Computed values

rev-vdW-DF2 predicts that Ge$_4$Se$_3$S [Cmc2$_1$, #36] has a hole mass (harmonic mean over directions) of 0.367 m_e and an energy relative to the Pm order of -0.516 meV/atom.
WC gives LiCuTa2O6 [R3] a calculated band gap of 1.14 eV.
AM05 gives Ba8NBi4F [C2/m] (+0.5% uniaxial strain along [001]) a volume of 37.9 Å³/atom.
revPBE predicts that tetragonal WSi$_2$ ((100) biaxial strain, ε = -0.5%) (remark: without LO-TO splitting) has a highest zone-center phonon frequency of 450 cm-1. Experiment gives WSi2 (I4/mmm) a highest zone-centre phonon of 450 cm⁻¹ (film, Raman scattering).
WC gives bcc Fe [Im$\bar{3}$m, #229] ((111) biaxial strain, ε = +3%) a net magnetic moment of 2.14 μB/atom. In the lab, unstrained Fe (bcc, Im-3m) shows a saturation moment per atom of 2.2 μB (0 K).
DFT (r2SCAN) predicts that Sn$_2$GeSi$_5$ [P3m1, #156] (remark: doubtful: it includes the strain energy of another functional's geometry) has a formation energy of 0.15 eV/atom.
r2SCAN+D3(BJ) gives Bi3SbTe6 [R3m] a volume of 34.4 Å³/atom.
DFT (PBEsol) predicts that a free-standing 2D crystal of PtS$_2$ has an ionization energy of 6.33 eV.
DFT (PBEsol) predicts that TiW$_2$CN$_2$ [Amm2, #38] has a formation energy of -0.67 eV/atom.
DFT-LDA predicts that CuSn$_8$Sb [C222, #21] (remark: doubtful) has a density of states within about 0.2 eV of the Fermi level of 0.553 states/eV per atom.
DFT (PBEsol) predicts that HfTiSe$_4$ [Pc, #7] (remark: doubtful: the gap is so narrow that the bands may be inverted) has a hole mass (harmonic mean over directions) of 0.343 m_e.
DFT (r2SCAN) gives MnGa$_4$ [Im$\bar{3}$m, #229] ((001) biaxial strain, ε = -1.2%) a volume of 17.0 Å³/atom.